boron arsenide [#194] | r2SCAN+rVV10 | average volume per atom 18 Å3/atom; vs experiment: BAs (F-43m): volume 13.63 Å³/atom (diffraction)
GaBP2 [#115], under biaxial strain of -3% in the (001) plane | PBEsol | unit-cell parameter a 3.368 Å | cell parameter along the c axis 5.231 Å | density 3.987 g/cm³ | ⟨dNN⟩ 2.071 Å | minimum distance from B to its nearest neighbors 2.003 Å | longest center-to-vertex distance in the B coordination polyhedron 2.003 Å
Cd2Hg2S3Se [#8] | SevenNet-l3i5 (machine-learned potential) | formation energy per atom -0.4 eV atom⁻¹
2H-molybdenum ditelluride | PBEsol | me* 0.48 m_e
GeScInTe4 [#119] | MACE-MPA-0 (machine-learned potential) | frequency of the lowest Γ-point optical mode (negative values denote imaginary frequencies) -67.73 cm^-1
Sb2SSeTe [#160], under biaxial strain of +0.75% in the (0001) plane | revPBE+D3(BJ) | harmonic average of the effective mass of holes over crystal directions 0.195 m_e
ordered Hf0.75Ti0.25N [#221] | PW91 | average DOS within approximately ±0.2 eV of the Fermi level 0.367 states/eV per atom
magnesium titanate [#160] | rigid-ion Morse (force field) (remark: doubtful: the cell is unstable against strain in DFT) | modulus of rigidity (Hill average) 30.31 GPa | VRH Young's modulus 84.82 GPa | νH 0.399
V3Mn3Pb2 [#6] | revPBE (remark: doubtful) | average DOS within approximately ±0.2 eV of the Fermi level 0.750 states/eV per atom | degree of spin polarisation around EF 19.79 % | maximum local spin moment 2.296 Bohr magnetons
ordered W0.25Mo0.75N [#12], under biaxial strain of -2.4% in the (100) plane | PET-MAD-S 1.6 (machine-learned potential) | average volume per atom 10 Å3/atom
Sr2TiNbO6 [#123], under biaxial strain of -3% in the (001) plane | r²SCAN | unit-cell parameter a 5.447 Å | cell parameter along the c axis 4.054 Å | density 5.687 g/cm³ | ⟨dNN⟩ 2.099 Å | minimum distance from O to its nearest neighbors 1.908 Å | longest center-to-vertex distance in the O coordination polyhedron 2.027 Å
PdPtGeSi [#6], under biaxial strain of -4.5% in the (100) plane | PBE | density of states at the Fermi level 0.266 states/eV per atom | energy relative to the unstrained structure 43.91 meV/atom | mean biaxial stress (tension positive) -9.856 GPa
YScInN3 [#8], +1.5% shear, axes [001] and [010] | PBEsol | calculated direct band gap 1.251 eV
CdHgSn2S4 [P3m1] | PBE | average DOS within approximately ±0.2 eV of the Fermi level 0.194 states/eV per atom
TaVO5 [Pnma], -3.6% biaxial strain in the (001) plane, other dimensions held | PBEsol | me* 0.66 m_e
PtSSe, freestanding sheet | r²SCAN (remark: doubtful) | valence band maximum below the vacuum level 6.6 eV
B2 NiGa [#221], same cell size and shape as NiAl | PBE | magnetic moment per atom 0.0 Bohr magnetons per atom
HfZr2SiO8 [C2/m], -3% uniaxial strain along [100] | GW (G₀W₀@PBE) | calculated band gap 4.2 eV
ScBi2AlO6 [#146], (0001) plane strained biaxially by +3%, remaining dimensions unchanged | SCAN | me* 0.52 m_e
Li4MgZnSiGeO8 [#6], P = 6 GPa | PBEsol | average volume per atom 10 Å3/atom
Pd3Co3GeSi2 [#174] | MACE-MPA-0 (machine-learned potential) (remark: without LO-TO splitting) | highest Γ-point phonon frequency 353 cm^-1
NaNb4O5F [P4/mmm], +2% biaxial strain in the (001) plane, other dimensions held | r²SCAN | average DOS within approximately ±0.4 eV of the Fermi level 0.210 states/eV per atom | energy relative to the unstrained structure 15.62 meV/atom | mean biaxial stress (tension positive) 9.592 GPa
HfZr2Al [#225] | PBE | average DOS within approximately ±0.2 eV of the Fermi level 1.403 states/eV per atom | Fermi velocity averaged over the Fermi surface 2.507 10⁵ m/s
ZrSnS2Se2, sheet | RPBE (remark: doubtful) | work function φ 5.8 eV
HfNF [#216], under uniaxial strain of -3.6% in the [111] direction, other dimensions fixed | HSE06 | calculated direct band gap 5.702 eV
ordered Ta0.5Nb0.5N [#189], +1.5% shear, axes [1-100] and [0001] | PBE | average DOS within approximately ±0.4 eV of the Fermi level 0.088 states/eV per atom | energy relative to the unstrained structure 1.732 meV/atom | shear stress 3.374 GPa
tantalum disulfide, freestanding sheet | PBE (remark: without LO-TO splitting) | highest Γ-point phonon frequency 366 cm^-1
cubic perovskite lead titanate | r²SCAN | calculated direct band gap 1.951 eV
ordered AlP0.6As0.4 [#119], same cell size and shape as Ga5P3As2 | HSE06 | calculated band gap 2.2 eV
GdYH2O4 [#6] | PBEsol | me* 1.57 m_e
AgNO3 [R3m] | PBE (remark: without LO-TO splitting) | highest Γ-point phonon frequency 1294 cm^-1
cubic perovskite BaFeO3, moments aligned ferromagnetically | PBE | magnetic moment per atom 0.7 Bohr magnetons per atom; vs experiment: BaFeO3 (cubic perovskite, Pm-3m): saturation moment per atom 0.7 μB (powder, in a saturating field, magnetisation)